Calculations on Bi4O7 (P-1) with r2SCAN+D3(BJ)-ATM yield a volume per atom of 15.4 Å³ per atom. When it is measured, the volume is 15.47 Å³/atom (diffraction).

Calculations on LaSr4 (R-3m) with GGA-PBEsol yield an E_form of 0.12 eV per atom.

Calculations on tetragonal KN3 (I4/mcm) with GGA-PBEsol yield a unit-cell parameter a of 6.064 Å, a c of 7.045 Å, a ρ of 2.080 g/cc and an average nearest-neighbor distance of 1.620 Å. As measured, KN3 (I4/mcm) has a = 6.119, c = 7.102 Å (tetragonal, single crystal, X-ray diffraction) and a density of 2.04 g/cm³ (293 K).

With SevenNet-l3i5 (machine-learned potential), we obtain for MgZn3Te3Se (Amm2) an isotropic shear modulus μ (Hill approximation) of 18.07 GPa, an E_VRH of 47.46 GPa, a max. Γ phonon freq. (computed cell) of 269.6 1/cm, a ν (Hill average) of 0.313, a polycrystalline longitudinal sound velocity of 3.710 km s⁻¹ and a transverse sound velocity vt of the polycrystalline aggregate of 1.934 km s⁻¹.

Calculations on Al4PAsSb2 (R3m) with LDA yield a volume per atom of 24.6 Å³ per atom.

With r²SCAN, we obtain for Mg2CdZn3O6 (P3m1) a volume per atom of 10.1 Å³ per atom.

With MGGAC, we obtain for Sr2Ru4Ge2AsP (Amm2) (+2% biaxial strain in the (100) plane, other dimensions held) (remark: doubtful) a density of states within about 0.2 eV of the Fermi energy of 0.439 states/eV per atom.

Calculations on Ti3Os (Immm) with MACE-MPA-0 (machine-learned potential) yield an E_form of -0.42 eV per atom.

With SevenNet-l3i5 (machine-learned potential), we obtain for Ta2Ni3Ir (R-3m) a C44 of 72.88 GPa, a ν (Hill average) of 0.369, a polycrystalline longitudinal sound velocity of 4.770 km s⁻¹, a transverse sound velocity vt of the polycrystalline aggregate of 2.175 km s⁻¹ and a Debye temperature (elastic) of 304.0 K.

With PET-OMAD-S (machine-learned potential), we obtain for Zr2SiN (R-3m) a lowest zone-center optical phonon frequency (negative if imaginary) of 131.3 1/cm.

Calculations on ZnIn3AsTe4 (P1) with GGA-PBEsol (remark: doubtful) yield a direction-averaged optical dielectric constant of 11.74 and a zero-frequency electronic refractive index (directional average) of 3.426.

Calculations on Co2NiGe2 (R3m) with LDA yield a volume per atom of 11.4 Å³ per atom.